Computed values

At the DFT (r2SCAN) level, orthorhombic Mn5Os (Cmmm, orthorhombic) (remark: doubtful: it relaxed to a cell whose proportions differ from the given one's by over 8%) shows a total magnetic moment per atom of 1.49 μ_B/atom.
According to DFT-PBEsol, orthorhombic Mg2La3Zn (Cmmm, orthorhombic) has a Hill shear modulus of 22.62 GPa, a modulus of elasticity (Hill average) of 57.31 GPa, an orientationally averaged unscreened plasma frequency of 3.503 eV, a product of resistivity and electron mean free path, averaged over directions of 15.37 10⁻¹⁶ Ω m², a VRH Poisson's ratio of 0.267 and a longitudinal acoustic velocity (polycrystalline average) of 3.688 km s⁻¹.
According to r²SCAN+D4, monoclinic ordered AgInSe0.5S1.5 (C2, monoclinic) (remark: doubtful: it includes the strain energy of another functional's geometry) has an enthalpy of mixing ΔH_mix from the I-42d end members AgInSe2 and AgInS2 of 1.486 meV atom⁻¹.
According to DFT-PBEsol, monoclinic BaSr2Zn3O6 (C2, monoclinic) (1.5 GPa) has a lowest optical phonon frequency at Γ (imaginary shown as negative) of 60.26 cm-1, an average electronic part of the relative permittivity of 4.099 and a directionally averaged long-wavelength refractive index of 2.025.
At the DFT (r2SCAN) level, cubic NaMoIn2F6 (Fm-3m, cubic) shows an average electron effective mass of 0.45 m_e.
At the DFT (r2SCAN) level, rhombohedral Hf2RhAl3 (R-3m, rhombohedral) shows a ρ × λ parallel to the c axis of 10.34 10⁻¹⁶ Ω m².
At the MACE-MPA-0 (machine-learned potential) level, trigonal Ti2W7 (P-3m1, trigonal) shows an elastic stiffness c44 of 128.2 GPa, a VRH Poisson's ratio of 0.322, a longitudinal acoustic velocity (polycrystalline average) of 5.354 km s⁻¹, a transverse sound velocity vt of the polycrystalline aggregate of 2.744 km s⁻¹ and a Debye temperature ΘD from the average sound velocity of 362.5 K.
According to DFT (r2SCAN), orthorhombic ordered Si0.5Ge0.5O2 (Pnc2, orthorhombic) has a formation energy of -2.28 eV atom⁻¹.
According to optB88-vdW, orthorhombic ordered Ba0.75Ca0.25Te (Cmmm, orthorhombic) (-1% isotropic strain within the (001) plane) has an average volume per atom of 40.3 Å³/atom.
According to optB88-vdW, beta-Sn (I41/amd) (+1% uniaxial strain along [100]) has an electronic DOS in a window of about ±0.2 eV centered on the Fermi energy of 0.546 states/eV per atom, an average vF of 11.53 10⁵ m/s, an E(ε) − E(0) of 0.418 meV atom⁻¹ and a σ (uniaxial, tension positive) of 0.366 GPa.
At the PET-OMat-S (machine-learned potential) level, orthorhombic YMnAl2 (Cmcm, orthorhombic) shows a bulk modulus B of 68 GPa.
At the GW (G0W0 from r²SCAN) level, tetragonal AgHg2AlTe4 (I-42m, tetragonal) (6 GPa) shows a computed direct band gap of 1.354 eV.
According to DFT-PBEsol, monoclinic Zr2P2O (C2/m, monoclinic) (-1% isotropic strain within the (100) plane) has an average volume per atom of 17.8 Å³/atom.
At the GAM level, D019 Ti3Sn (P63/mmc) shows an average volume per atom of 17.9 Å³/atom.
At the PET-OMat-S (machine-learned potential) level, ScRuGa (Imma) shows a bulk modulus B of 132 GPa.
According to PET-OMAD-S (machine-learned potential), tetragonal MoTaV2Ge2 (P4mm, tetragonal) (remark: doubtful: the cell is unstable against strain in DFT) has an elastic stiffness c11 of 176.5 GPa, an elastic stiffness c12 of 270.2 GPa, an elastic stiffness c13 of 121.8 GPa, an elastic stiffness c33 of 358.6 GPa and an elastic stiffness c44 of 64.12 GPa.
According to BEEF-vdW, Sn2Se3Te (P3m1) has an average volume per atom of 31.0 Å³/atom.
According to rVV10, trigonal Ta2MoSe4Te2 (P3m1, trigonal) has an average volume per atom of 24.7 Å³/atom.
According to DFT (r2SCAN), orthorhombic LuCoC2 (Amm2, orthorhombic) (shear strain of +1.5% between the [001] and [010] directions) has a computed band gap of 0.00 eV. When unstrained LuCoC2 (Amm2) is measured, the band gap is 0 eV (a metal, no gap).
According to optB88-vdW, tetragonal CdSnS2 (P4/mmm, tetragonal) has an average volume per atom of 23.5 Å³/atom.
According to DFT (r2SCAN), orthorhombic Ti3Ru (Immm, orthorhombic) has a crystal density of 6.482 g/cc, a mean nearest-neighbour (NN) spacing of 2.613 angstrom, a lattice constant a of 3.099 angstrom, a b-axis lattice constant of 4.483 angstrom, a lattice constant c of 9.023 angstrom and an average Ti-site bond length (first coordination sphere) of 2.879 angstrom.
At the DFT-PBEsol level, monoclinic ordered Mg2Ta0.5Nb0.5N3 (Cm, monoclinic) (+0.8% isotropic strain within the (100) plane) shows a lowest optical phonon frequency at Γ (imaginary shown as negative) of 150.8 cm-1, an average electronic part of the relative permittivity of 5.526 and a directionally averaged long-wavelength refractive index of 2.351.
At the r²SCAN+SOC level, monoclinic La2Rh2Ag (P2/m, monoclinic) (+2.4% isotropic strain within the (001) plane) shows a computed band gap of 0.00 eV.
According to GFN1-xTB (tight binding), orthorhombic Ge8SiC (Imm2, orthorhombic) (remark: without LO-TO splitting) has a maximum zone-center phonon frequency (no LO-TO splitting) of 398 cm-1.
According to DFT-PBEsol, tetragonal BaMgW2O8 (I-4m2, tetragonal) (remark: without LO-TO splitting) has a maximum zone-center phonon frequency (no LO-TO splitting) of 988 cm-1.
According to r²SCAN+rVV10, tetragonal Zn2SbBr (I-42d, tetragonal) has an average electron effective mass of 0.13 m_e.
At the DFT (LDA) level, chalcopyrite ZnGeP2 (-0.5% isotropic strain within the (110) plane) shows a computed band gap of 1.07 eV. When unstrained ZnGeP2 (I-42d) is measured, the band gap is 2.2 eV.
According to hybrid DFT (HSE06), rhombohedral B5P3Sb2 (R3m, rhombohedral) has an average volume per atom of 14.0 Å³/atom.
According to DFT (r2SCAN), trigonal ZnNbF6 (P312, trigonal) (10 GPa) has an average volume per atom of 11.2 Å³/atom.
At the DFT-PBEsol level, orthorhombic LiSi2P3 (Imm2, orthorhombic) (shear strain of +2.25% between the [001] and [100] directions) shows a lowest optical phonon frequency at Γ (imaginary shown as negative) of 81.85 cm-1.
According to DFT-PBEsol, tetragonal Rb5NaSOTe (P4mm, tetragonal) (remark: doubtful) has an ε(0) of 8.6.
According to DFT-PBEsol, rhombohedral ordered Sr0.5Ca1.5Mg3Ga (R3m, rhombohedral) has a computed band gap of 0.00 eV.